Simulation summary

Experiment gives CdY2Se4 (Fd-3m) a = 11.66 Å (experimental value from ICSD). With DFT (PBE), we obtain for spinel CdY$_2$Se$_4$ a crystallographic density D$_x$ of 4.899 g/cc, a mean nearest-neighbour (NN) spacing of 2.748 Å, a lattice constant a of 11.80 Å and a mean distance d$_{avg}$ of the 6 nearest atoms from the Y site of 2.870 Å. With DFT (r2SCAN), we obtain for Ba$_2$ZrSnO$_6$ (P4/mmm) a crystallographic density D$_x$ of 6.639 g/cc, a mean nearest-neighbour (NN) spacing of 2.246 Å, a lattice constant a of 4.182 Å, a c-axis lattice parameter of 8.302 Å and a mean distance d$_{avg}$ of the 6 nearest atoms from the Zr site of 2.094 Å. Calculations on CdMg$_3$Te$_4$ (Cm) with DFT (PBEsol) yield a crystallographic density D$_x$ of 4.296 g/cc, a mean nearest-neighbour (NN) spacing of 2.790 Å, a lattice constant a of 16.86 Å, a b of 4.572 Å, a c-axis lattice parameter of 7.900 Å and a conventional unit cell angle β of 117.9 deg. With DFT (r2SCAN), we obtain for Li2BrCl (R-3m) a crystallographic density D$_x$ of 2.914 g/cc and a mean nearest-neighbour (NN) spacing of 2.620 Å. With DFT (PBE), we obtain for AgPtCu$_6$ (P-6m2) a crystallographic density D$_x$ of 10.85 g/cc, a mean nearest-neighbour (NN) spacing of 2.600 Å, a lattice constant a of 5.291 Å, a c-axis lattice parameter of 4.320 Å and a mean distance d$_{avg}$ of the 12 nearest atoms from the Ag site of 2.661 Å. Experimentally, PtMnSb (F-43m) has a density of 10.38 g/cm³ (C1b, slowly cooled from 850 C, ordered) and a = 6.201 Å (C1_b half-Heusler, 298 K). With DFT (PBEsol), we obtain for C1b PtMnSb a crystallographic density D$_x$ of 10.67 g/cc, a mean nearest-neighbour (NN) spacing of 2.659 Å, a lattice constant a of 6.140 Å and a mean distance d$_{avg}$ of the 8 nearest atoms from the Pt site of 2.659 Å. Calculations on TiPtSSe$_3$ (P3m1) with PBE+D3(BJ) yield a crystallographic density D$_x$ of 7.046 g/cc, a mean nearest-neighbour (NN) spacing of 2.495 Å, a lattice constant a of 3.603 Å, a c-axis lattice parameter of 10.73 Å and a mean distance d$_{avg}$ of the 6 nearest atoms from the Ti site of 2.520 Å. Calculations on VWO$_5$ (Pmc2$_1$) with DFT (PBEsol) yield a crystallographic density D$_x$ of 4.801 g/cc, a mean nearest-neighbour (NN) spacing of 1.777 Å, a lattice constant a of 3.440 Å, a b of 5.450 Å, a c-axis lattice parameter of 11.61 Å and a mean distance d$_{avg}$ of the 5 nearest atoms from the V site of 1.836 Å.